Within SevenNet-0 (machine-learned potential), MgSnP$_{2}$O$_{8}$ (C2/m, #12) is found to have a volume of 12 Å³ per atom.
Al$_{5}$N$_{2}$Sb$_{2}$P (Cm, #8) was studied in DFT (r2SCAN), where its volume equals 18 Å³ per atom.
Within DFT (r2SCAN), RbAuS (Cmcm) is found to have a volume of 30 Å³ per atom. Experiment gives it a volume of 29.63 Å³/atom (diffraction).
CsYCdSe$_{3}$ (Cmcm, #63) was studied in r²SCAN50, where its volume equals 32 Å³ per atom. In the lab, it shows a volume of 30.91 Å³/atom (153 K, diffraction).
Y$_{2}$In$_{3}$Ga$_{3}$Sb$_{8}$ (P3m1, #156) was studied in PET-OMat-S (machine-learned potential), where its volume equals 35 Å³ per atom.
Within DFT (LDA), Ga$_{2}$Al$_{3}$P$_{5}$ (I$\bar{4}$m2, #119) (pressure: 3 GPa) is found to have a volume of 19 Å³ per atom.
L12 MnNi$_{3}$ (Pm$\bar{3}$m, #221) was studied in optB88-vdW, where its volume equals 11 Å³ per atom. In experiments on it, the volume is 11.60 Å³/atom (diffraction).
Ge$_{8}$SiC (Imm2, #44) ((001) biaxial strain, ε = -1.2%) was studied in hybrid DFT (HSE06), where its volume equals 20 Å³ per atom.
Within HISS, Y2In2BN5 (R-3m) is found to have a volume of 12 Å³ per atom.
zinc-blende ZnSe (uniaxial [111] strain of +3%) was studied in GAM, where its volume equals 25 Å³ per atom. As measured, unstrained ZnSe (F-43m) has a volume of 22.55 Å³/atom (diffraction).
A15 Nb$_{3}$Sn (uniaxial [111] strain of +2%) was studied in hybrid DFT (HSE06), where its volume equals 18 Å³ per atom. Experiment gives unstrained Nb3Sn (Pm-3n) a volume of 18.64 Å³/atom (diffraction).
Within HISS, WC-type ZrS ((10$\bar{1}$0) biaxial strain, ε = +1%) is found to have a volume of 18 Å³ per atom. When unstrained ZrS (P4/nmm) is measured, the volume is 19.88 Å³/atom (diffraction).
Within rVV10, Au$_{3}$SF$_{2}$ (Immm, #71) (uniaxial [100] strain of +2.4%) is found to have a volume of 18 Å³ per atom.
Within MACE-MPA-0 (machine-learned potential), C$_{3}$Si$_{5}$ (R3m, #160) is found to have a volume of 12 Å³ per atom.
Al2Ga2GeO8 (C2/m) was studied in SevenNet-l3i5 (machine-learned potential), where its volume equals 11 Å³ per atom.
Within DFT-PBEsol, In4AlAs3Sb2 (R3m) is found to have a volume of 30 Å³ per atom.
Within DFT (r2SCAN), LuPdSi (P6$_{3}$/mmc, #194) is found to have a volume of 18 Å³ per atom.
PdNi$_{2}$Ge$_{4}$ (R$\bar{3}$m, #166) was studied in DFT-PBEsol, where its volume equals 15 Å³ per atom.
Within PBEsol+D3, LaFClI (R3m, #160) is found to have a volume of 26 Å³ per atom.
Cs$_{2}$CaCl$_{4}$ (I4/mmm, #139) was studied in DFT-PBEsol, where its volume equals 34 Å³ per atom.
CuAlSn2O6 (R3) (at 8 GPa) was studied in DFT (LDA), where its volume equals 10 Å³ per atom.
KAgZn$_{3}$S$_{4}$ (Cm, #8) was studied in SevenNet-0 (machine-learned potential), where its volume equals 22 Å³ per atom.
Cd$_{3}$Ag (Cmmm, #65) was studied in DFT (r2SCAN) (remark: doubtful: two programs disagree under PBEsol), where its volume equals 20 Å³ per atom.
HfTiCN (Pmma, #51) was studied in DFT-PBEsol, where its volume equals 11 Å³ per atom.
Within DFT-PBEsol, MgLa$_{2}$N$_{2}$ (Fmmm, #69) is found to have a volume of 19 Å³ per atom.
CaTe (P6$_{3}$/mmc, #194) was studied in PET-OMAD-S (machine-learned potential), where its volume equals 39 Å³ per atom. Experimentally, CaTe (Fm-3m) has a volume of 31.93 Å³/atom (diffraction).
cubic CaSiO$_{3}$ perovskite was studied in MACE-MPA-0 (machine-learned potential), where its volume equals 9 Å³ per atom. Measurements on CaSiO3 (P-1) find a volume of 13.36 Å³/atom (diffraction).
Within hybrid DFT (HSE06), D019 Fe$_{3}$Ga ((10$\bar{1}$0) biaxial strain, ε = +0.8%) (remark: doubtful) is found to have a volume of 13 Å³ per atom. In experiments on unstrained Fe3Ga (Pm-3m), the volume is 12.67 Å³/atom (diffraction).
In$_{5}$N$_{2}$PSb$_{2}$ (Cm, #8) was studied in DFT-PBEsol, where its volume equals 23 Å³ per atom.
Pd$_{4}$PtAg$_{4}$ (I4/mmm, #139) (uniaxial [001] strain of -1%) was studied in DFT-PBEsol, where its volume equals 15 Å³ per atom.
Na2In2SeTe3 (C2) was studied in DFT-PBEsol, where its volume equals 35 Å³ per atom.
hexagonal VSi$_{2}$ (uniaxial [11$\bar{2}$0] strain of -1.2%) was studied in OFR2, where its volume equals 12 Å³ per atom. Experimentally, unstrained VSi2 (P6422) has a volume of 12.82 Å³/atom (diffraction).